| Formula | Space group | Case | experiment | Theory | Remark | Volume per atom [Å³/atom] |
|---|---|---|---|---|---|---|
| ordered Ge0.2Si0.8C | No. 8 | - | - | DFT (PBE) | - | 10.8 |
| Pb3Ge3Si4 | No. 44 | - | - | MACE-MPA-0 (machine-learned potential) | doubtful: it relaxed to a cell whose proportions differ from the given one's by over 8% | 27.0 |
| Mn3Pd4O6F6 | No. 217 | - | - | PBE+U | - | 15.4 |
| Sc4Al3N7 | No. 166 | (0001) biaxial strain, ε = -1% | - | DFT (PBEsol) | - | 9.8 |
| MnCoF4 | Cmmm | - | - | DFT (PBEsol) | - | 12.0 |
| ordered Cd0.5Hg0.5S0.5Te0.5 | No. 156 | (0001) biaxial strain, ε = -1.5% | - | vdW-DF-C09 | - | 29.5 |
| NdAu2Si2 | No. 139 | - | volume 18.63 Å³/atom (diffraction) | rSCAN | not the ground state | 19.1 |
| ordered In0.75Ga0.25P | No. 8 | (001) biaxial strain, ε = +1.5% | - | DFT (PBE) | - | 25.4 |
| ordered Zr0.5Ti0.5N | No. 166 | (0001) biaxial strain, ε = -1% | - | DFT-LDA | - | 10.3 |
| FePtNi2 | Pmmm | +1.2% biaxial strain in the (001) plane | - | PET-OMat-S (machine-learned potential) | - | 12.6 |
| In4GaAl2As7 | R3m | - | - | DFT (PBE) | - | 27.0 |
| VCoSi | Pnma | +3% biaxial strain in the (001) plane | unstrained VCoSi (Pnma): volume 12.23 Å³/atom (293 K, diffraction) | PET-OMAD-S (machine-learned potential) | - | 12.1 |
| Fe3Ni2 | No. 12 | under uniaxial strain of -1.5% in the [001] direction | - | DFT (PBEsol) | - | 10.8 |
| CdZnTe2 | P-4m2 | - | - | Stillinger-Weber (force field) | - | 31.1 |
| ordered Cd0.5Zn0.5S | No. 46 | (100) biaxial strain, ε = -3% | - | PET-OMat-S+D3(BJ) (machine-learned potential) | - | 21.5 |
| Cd2Hg2SeTe3 | Pm | - | - | Stillinger-Weber (force field) | - | 32.3 |
| Mo6BC3 | No. 38 | - | - | DFT (PBEsol) | - | 10.9 |
| Ba2BiTaS6 | No. 225 | - | - | MACE-MPA-0 (machine-learned potential) | - | 27.6 |
| MgCd2PAs | P3m1 | +2.4% uniaxial strain along [11-20] | - | MACE-MPA-0 (machine-learned potential) | - | 22.3 |
| GaAl2P3 | No. 63 | - | - | PET-OMat-S (machine-learned potential) | - | 20.1 |
| Au3In2 | P-3m1 | +0.5% uniaxial strain along [11-20] | - | DFT (PBE) | - | 22.0 |
| TiPt2Pd | No. 99 | - | - | DFT (PBE) | - | 15.5 |
| L12 Ag3In | No. 221 | - | volume 17.79 Å³/atom (diffraction) | DFT-LDA | - | 17.1 |
| WCu | R-3m | -1.5% biaxial strain in the (0001) plane | - | DFT (PBEsol) | - | 13.6 |